First-principles data

| compound | space group | system | method | theoretical smallest direct gap [eV] | experiment |
|---|---|---|---|---|---|
| rutile HfO2 | P42/mnm | - | HSE06@PBE | 5.735 | HfO2 (monoclinic, P21/c): smallest direct gap = 5.61 eV (powder, 300 K, diffuse reflectance) |
| SnGeSeTe | R3m | (11-20) surface, 6.3 Å film | HSE06@PBE | 1.297 | - |